Computed values

Crystal & Space group & Case & Theory & Remark & Result & experiment \\
\hline
CdBe$_7$S$_5$Se$_3$ & No. 156 & +1.5% biaxial strain in (0001), no Poisson relaxation & PBEsol & - & lowest optical phonon frequency at Γ (imaginary shown as negative) 38.65 1/cm; orientationally averaged electronic relative permittivity ε$_r$,∞ 5.804; long-wavelength index of refraction (isotropic average) 2.409; signed birefringence (n$_ε$ − n$_ω$) 0.044 & - \\
BeZnS$_2$ & No. 122 & - & PBEsol & - & lowest optical phonon frequency at Γ (imaginary shown as negative) 112.3 1/cm; orientationally averaged electronic relative permittivity ε$_r$,∞ 5.784; lattice thermal conductivity at 300 K, averaged over x, y and z 21.09 W/(m·K); lattice thermal conductivity perpendicular to the c axis at 300 K 21.35 W/(m·K); lattice thermal conductivity κ$_L$ along c at 300 K 20.56 W/(m·K); average κ$_L$ at 300 K (isotopically pure) 22.41 W/(m·K) & - \\
K$_2$TaNbO$_6$ & No. 44 & ε$_{biax}$ = -2% in the (010) plane & r2SCAN & doubtful: the cell's symmetry or starting geometry may have kept it from a lower structure & orientationally averaged electronic relative permittivity ε$_r$,∞ 5.256 & - \\
Ir4NiAu & P4/mmm & - & GAM & without LO-TO splitting & highest optical phonon frequency at Γ 245 1/cm & - \\
Cs2SrFeO6 & Fm-3m & - & PBEsol & not the ground state; doubtful & arithmetic mean of the Voigt and Reuss shear moduli 33.49 GPa; E$_{VRH}$ 85.74 GPa; elastic modulus C$_{11}$ 115.3 GPa; elastic modulus C$_{12}$ 39.89 GPa; elastic modulus C$_{44}$ 30.95 GPa; Poisson's ratio from the Hill-averaged bulk and shear moduli 0.280 & - \\
Ru$_3$Al$_2$Si & No. 123 & - & HSE12 & - & mean density of states in a window of roughly ±0.2 eV centred on E$_F$ 0.285 states/eV per atom & - \\
Ca$_2$VN$_3$ & No. 15 & - & HSE06 & - & average distance from the V site to its 5 nearest neighbors 1.976 Å & - \\
Mn$_2$P & No. 140 & - & r2SCAN & - & enthalpy of formation 0.0 eV atom⁻¹ & - \\
ZnS & No. 186 & P = 10 GPa & WC & - & mean atomic volume 17 Å³ per atom & ZnS (10-layer polytype, P63mc) at ambient pressure: volume 19.76 Å³/atom (diffraction) \\
WNi & No. 51 & - & r2SCAN & - & mean atomic volume 13 Å³ per atom & - \\
Ti$_6$SeO$_5$ & No. 189 & ε$_{biax}$ = +2% in the (10$\bar{1}$0) plane & N12 & without LO-TO splitting & highest optical phonon frequency at Γ 460 1/cm & - \\
MgZn$_5$S$_4$Se$_2$ & No. 156 & ε$_{biax}$ = +2% in the (0001) plane & DD-PBE0 & - & theoretical lowest direct bandgap 2.917 eV & - \\
Nb$_2$WSi$_6$ & No. 21 & - & HSE06 & without LO-TO splitting & highest optical phonon frequency at Γ 435 1/cm & - \\
Sr3NbSn2O9 & P-3m1 & - & HSE06 & - & enthalpy of formation -2.4 eV atom⁻¹ & - \\
CdGaAlSTe$_3$ & No. 1 & - & PBEsol & doubtful & CBM effective mass 0.35 m_e & - \\
In$_2$Ga$_6$Se$_7$S & No. 156 & ε$_{biax}$ = +1% in the (0001) plane & r²SCAN+D3(BJ) & - & mean atomic volume 26 Å³ per atom & - \\